First-principles data

At the ωB97X-D3(BJ) level, gaseous Al(iBu)3 (name: triisobutylaluminium (TIBA)) shows a Hirshfeld charge on Al of 0.52 e and a Hirshfeld charge on each isobutyl ligand of -0.18 e.

In the lab, ScNi (Pm-3m) shows a = 3.171 Å (polycrystal, X-ray diffraction). At the r2SCAN meta-GGA level, ScNi in Pm-3m, No. 221 shows an a-axis length of 3.1468 Å.